Computed values

SnSiO4 in C2, +3% biaxial strain in the (100) plane
functional: GGA-PBE
remark: doubtful
directionally averaged hole effective mass (harmonic mean): 1.706 mₑ

hexagonal HfTaNi6 in P-6m2, -1% biaxial strain in the (11-20) plane
functional: GGA-PBEsol
atomic volume: 12.0 Å³/atom

CuGa2Al3O8 in P1
functional: GGA-PBEsol
remark: doubtful
directionally averaged hole effective mass (harmonic mean): 6.155 mₑ

Gd3Cu3Sb4 in I-43d
functional: PBE+U
atomic volume: 22.6 Å³/atom

hexagonal Sc2V in P-6m2
functional: GGA-PBEsol
formation enthalpy: 0.26 eV atom⁻¹

tetragonal Ga2AlAs3 in I-4m2
functional: GGA-PBEsol
G_VRH: 41.79 GPa
VRH-averaged elastic modulus E: 104.7 GPa
c11: 133.9 GPa
c12: 26.08 GPa
c13: 51.14 GPa

monoclinic InGa3Al4N8 in Cm, +0.5% uniaxial strain along [001]
functional: r²SCAN
directionally averaged hole effective mass (harmonic mean): 0.839 mₑ
strain energy per atom: 0.238 meV atom⁻¹
uniaxial stress (tension positive): 1.483 GPa

hexagonal GeO2 in P63/mmc
functional: PBE+D3(BJ)
remark: doubtful
directionally averaged hole effective mass (harmonic mean): 2.018 mₑ

monoclinic HfPt2CoSi4 in Pm, on the lattice of TiPt2CoSi4
functional: GGA-PBEsol
electronic DOS in a window of about ±0.2 eV centered on the Fermi energy: 0.356 states/eV per atom

L10 PdFe
functional: CHGNet 0.3.0 (machine-learned potential)
remark: doubtful: it relaxed to a cell whose proportions differ from the given one's by over 8%
B0: 121 GPa

orthorhombic Cd2MgZnTe4 in Ama2
functional: PET-OMat-S (machine-learned potential)
G_VRH: 14.47 GPa
VRH-averaged elastic modulus E: 38.25 GPa
highest Γ-point phonon frequency of the simulation cell: 247.6 cm-1
energy per atom referenced to the I-4 atomic arrangement: 7.124 meV atom⁻¹
VRH Poisson's ratio: 0.322
longitudinal acoustic velocity (polycrystalline average): 3.312 km s⁻¹

tetragonal Fe2Co3Ni2 in I4mm, +3.6% uniaxial strain along [110], other dimensions held
functional: PET-OMat-S (machine-learned potential)
strain energy per atom: 9.350 meV atom⁻¹
uniaxial stress (tension positive): 7.403 GPa

monoclinic CoPt2Ni in Cm, -1.5% uniaxial strain along [100]
functional: r²SCAN+rVV10
electronic DOS in a window of about ±0.2 eV centered on the Fermi energy: 0.896 states/eV per atom
Fermi velocity averaged over the Fermi surface: 3.400 10⁵ m/s
spin polarization P close to the Fermi level: -66.04 %
largest local magnetic moment (spin contribution): 2.080 μ_B

monoclinic NbWSi4 in C2/m, -2% biaxial strain in the (001) plane
functional: GGA-PBEsol
electronic DOS in a window of about ±0.2 eV centered on the Fermi energy: 0.269 states/eV per atom
strain energy per atom: 15.93 meV atom⁻¹
direction-averaged in-plane stress σip (positive for tension): -9.184 GPa

trigonal SbB2N3 in P-3m1
functional: LDA
electron band mass: 0.39 mₑ

orthorhombic PtNiGeSi in Pmn21
functional: GGA-PBE
lattice parameter a: 3.534 Å
cell parameter along the b axis: 5.593 Å
c-axis lattice parameter: 5.927 Å
calculated density: 10.05 g/cm³
⟨dNN⟩: 2.425 Å
shortest Ni nearest-neighbour distance: 2.395 Å

WMoS2Se2, freestanding sheet, +1.6% uniaxial strain along a shortest lattice vector
functional: PET-MAD-S 1.6+D3(BJ) (machine-learned potential)
strain energy per atom: 2.984 meV atom⁻¹
2D uniaxial stress σ (positive in tension): 1.915 N/m

YMnS3 in Pm-3m
functional: GGA-PBEsol
net spin moment: 0.73 μB/atom

alpha-NaS in P-62m
functional: PET-OMat-S (machine-learned potential)
total-energy difference E − E_P63/mmc: 8.99 meV atom⁻¹

Nb2O5 in Pmm2
functional: GGA-PBEsol
formation enthalpy: -2.69 eV atom⁻¹
measured: Nb2O5 (phase not stated): formation enthalpy = -455.2 kcal/mol (298 K, combustion calorimetry)

RuAu4 in R-3m, +0.75% biaxial strain in the (0001) plane
functional: r²SCAN
net spin moment: 0.31 μB/atom

Cs2LiInCl6 in P4/mmm, +1.6% biaxial strain in the (001) plane
functional: GGA-PBEsol
directionally averaged hole effective mass (harmonic mean): 1.875 mₑ
strain energy per atom: 2.156 meV atom⁻¹
direction-averaged in-plane stress σip (positive for tension): 0.906 GPa

hexagonal LaFe3Si2 in P6/mmm
functional: WC
remark: not the ground state
computed band gap Eg: 0.00 eV

InGaS2 in P-6m2
functional: r²SCAN+D3(BJ)
remark: doubtful: it includes the strain energy of another functional's geometry
formation enthalpy: -0.77 eV atom⁻¹

orthorhombic W2RuFe3 in Ama2, +1% biaxial strain in the (010) plane
functional: MACE-MPA-0 (machine-learned potential)
strain energy per atom: 3.101 meV atom⁻¹
direction-averaged in-plane stress σip (positive for tension): 3.763 GPa

Hf3Zr2O10 in I4/mmm
functional: MACE-MPA-0 (machine-learned potential)
c44: 48.61 GPa
VRH Poisson's ratio: 0.323
longitudinal acoustic velocity (polycrystalline average): 6.491 km s⁻¹
isotropic aggregate VS: 3.317 km s⁻¹
ΘD (elastic): 495.9 K

hexagonal-diamond Ge in P63/mmc, -3% biaxial strain in the (0001) plane
functional: GGA-PBE
atomic volume: 22.8 Å³/atom
measured: unstrained Ge (Fd-3m): volume = 22.63 Å³/atom (298 K, diffraction)

rhombohedral Mn4Te3Se in R-3m, +0.75% uniaxial strain along [0001]
functional: GGA-PBEsol
largest local magnetic moment (spin contribution): 3.941 μ_B
strain energy per atom: 0.167 meV atom⁻¹
uniaxial stress (tension positive): 0.479 GPa

Ga3BAs4 in P-43m
functional: GW (G₀W₀@PBE)
computed band gap Eg: 0.86 eV

orthorhombic ZrTiO4 in Pmn21, -0.8% biaxial strain in the (010) plane
functional: GGA-PBEsol
lattice parameter a: 3.861 Å
cell parameter along the b axis: 6.290 Å
c-axis lattice parameter: 9.191 Å
calculated density: 3.022 g/cm³
⟨dNN⟩: 1.882 Å
shortest Ti nearest-neighbour distance: 1.795 Å
measured: unstrained ZrTiO4 (orthorhombic, Pbcn): density = 5.15 g/cm³ (theoretical density from unit cell)

CuTaS3 in Amm2
functional: LAK
electronic DOS in a window of about ±0.2 eV centered on the Fermi energy: 0.326 states/eV per atom

cubic TiCoAl2 in Fm-3m, at 4.5 GPa
functional: GGA-PBE
remark: doubtful
largest local magnetic moment (spin contribution): 0.002 μ_B